DFT results

Task: estimate the r2SCAN result for In₂AlP₃ (Imm2, no. 44).
Answer: density 4.066 g/cm³, mean distance to the nearest neighbour 2.428 Å, lattice constant a 4.066 Å, lattice constant b 12.20 Å, lattice constant c 5.757 Å and mean distance from the P site to its 4 nearest neighbours 2.493 Å

Task: estimate the r2SCAN result for Ir₈AgAu (P2/m, no. 10).
Answer: density of states within about 0.2 eV of the Fermi level 0.885 states/eV per atom, shear modulus (Hill average) 134.7 GPa, Young's modulus (Hill average) 351.1 GPa, Poisson's ratio (Hill average) 0.303, longitudinal speed of sound in a polycrystal 4.794 km/s and transverse speed of sound in a polycrystal 2.548 km/s

Q: What does HSE06+D3 give for C₂₄H₁₈N₆ (P1̄, no. 2)?
A: The computed smallest direct gap is 0.633 eV.

Q: What does r2SCAN give for Hf₃Ni (I4/mmm, no. 139)?
A: The density of states within about 0.2 eV of the Fermi level is 1.117 states/eV per atom.

Q: What does r2SCAN+rVV10 give for FePt₅ (Cmmm, no. 65)?
A: The density of states within about 0.2 eV of the Fermi level is 0.749 states/eV per atom, the spin polarisation near the Fermi level is -12.79 % and the largest spin moment on one atom is 3.487 μB.

Q: What does r2SCAN give for CoNiCu₃ (Cm, no. 8)?
A: The net magnetic moment is 0.48 μB/atom.

Q: What does TPSSh give for NaAuCl4 (C2/c)?
A: The computed smallest direct gap is 2.611 eV.

Q: What does MACE-MPA-0 (machine-learned potential) give for W₆Mo₃Cr₃C₇N₅ (P1, no. 1) (+1% biaxial strain parallel to (001))?
A: The volume is 9.9 Å³/atom.

Task: estimate the r2SCAN result for ordered Sn₀.₅Si₀.₅As (I4̄2d, no. 122).
Answer: reflectance at 589 nm 53.63 %, refractive index at 589 nm 3.976, extinction coefficient at 589 nm 3.089, refractive index at 193 nm 0.965 and extinction coefficient at 193 nm 2.249

Q: What does PBEsol give for ordered In₄.₅Ga₀.₅Pb (P4/mmm, no. 123)?
A: The volume is 26.0 Å³/atom.

Q: What does PBEsol give for InGa₄Al₂Sb₇ (R3m, no. 160) (-1.5% biaxial strain parallel to (0001))?
A: The energy relative to the unstrained cell is 4.872 meV/atom and the mean in-plane stress, positive in tension is -1.740 GPa.

Task: estimate the r2SCAN result for CsCoS2 (Immm) (-2.25% biaxial strain in the (100) plane, other dimensions held).
Answer: mean distance to the nearest neighbour 2.518 Å, shortest distance from Co to its first shell of neighbours 2.203 Å and longest distance from Co to its first shell of neighbours 2.214 Å

Task: estimate the MACE-MPA-0 (machine-learned potential) result for Hf₂FeCo (P4/mmm, no. 123) (remark: without LO-TO splitting).
Answer: highest zone-center phonon frequency 195 cm-1

Task: estimate the r2SCAN result for ordered Hf₀.₂₅Zr₀.₂₅Ti₀.₅PdCuIn (I4̄2m, no. 121).
Answer: volume 16.4 Å³/atom

Task: estimate the HSE06 result for Au₇In₂Ga₂ (C2/m, no. 12).
Answer: computed band gap 0.00 eV

Task: estimate the PBEsol result for BaPtTeS6 (P-31c).
Answer: hole mass (harmonic mean over directions) 1.670 m_e and energy relative to the P312 order 0.304 meV/atom

Task: estimate the HISS result for C₁₄H₁₀Cl₄FeO₂S₇ (P1̄, no. 2) (external pressure of 4 GPa).
Answer: largest spin moment on one atom 4.057 μB

Task: estimate the LDA result for Sr₂AgO₂I (R3̄m, no. 166).
Answer: volume 23.1 Å³/atom

Task: estimate the PBEsol result for Ta2MoOs (Fm-3m).
Answer: formation energy -0.38 eV/atom

Task: estimate the r2SCAN+rVV10 result for Sn₂MoSe₂Te₄ (P3m1, no. 156) (remark: doubtful: it includes the strain energy of another functional's geometry).
Answer: formation energy -0.06 eV/atom

Q: What does PBEsol give for V₂WRe₂ (R3̄m, no. 166)?
A: The lowest optical phonon at the zone centre (negative if imaginary) is 164.9 cm⁻¹.

Q: What does SevenNet-0 (machine-learned potential) give for Hg₂GePbP₄ (I4̄, no. 82)?
A: The lowest optical phonon at the zone centre (negative if imaginary) is 37.11 cm⁻¹.

Task: estimate the TM result for Mg₂PbCl₆ (P3̄1m, no. 162) (+1.5% biaxial strain parallel to (0001)).
Answer: energy relative to the unstrained cell 2.007 meV/atom and mean in-plane stress, positive in tension 0.922 GPa

Q: What does LDA give for ordered Hg₀.₆Zn₀.₄S (R3m, no. 160) (remark: doubtful: it includes the strain energy of another functional's geometry)?
A: The formation energy is -0.46 eV/atom.

Q: What does PET-OMat-S (machine-learned potential) give for Ge₆SiC (P3m1, no. 156) (-1.2% biaxial strain parallel to (0001))?
A: The volume is 20.0 Å³/atom.

Task: estimate the HSE06 result for Ti2Ir2Co2ZnAl (P-4m2) (remark: doubtful).
Answer: computed band gap 0.00 eV

Task: estimate the LDA result for SrPtGe (P213).
Answer: volume 23.1 Å³/atom

Q: What does RPA@r2SCAN give for ordered Ga₀.₅Sc₀.₅BN₂ (I4̄m2, no. 119)?
A: The formation energy is -0.31 eV/atom.

Q: What does r2SCAN give for Nb₄Mn (I4/m, no. 87)?
A: The density is 8.567 g/cm³, the mean distance to the nearest neighbour is 2.707 Å, the lattice constant a is 7.211 Å, the lattice constant c is 3.180 Å and the mean distance from the Nb site to its 14 nearest neighbours is 2.971 Å.

Q: What does PET-OMat-S (machine-learned potential) give for AgCu₂Sn₄ (R3̄m, no. 166)?
A: The bulk modulus is 60 GPa.

Task: estimate the mBEEF result for ordered In₀.₆Al₀.₄Sb₀.₈As₀.₂ (Imm2, no. 44).
Answer: volume 31.2 Å³/atom

Task: estimate the PBEsol result for YbMn₂Ge₂ (I4/mmm, no. 139) (remark: not the ground state).
Answer: volume 16.1 Å³/atom
When YbMn2Ge2 (I4/mmm) is measured, the volume is 17.89 Å³/atom (diffraction).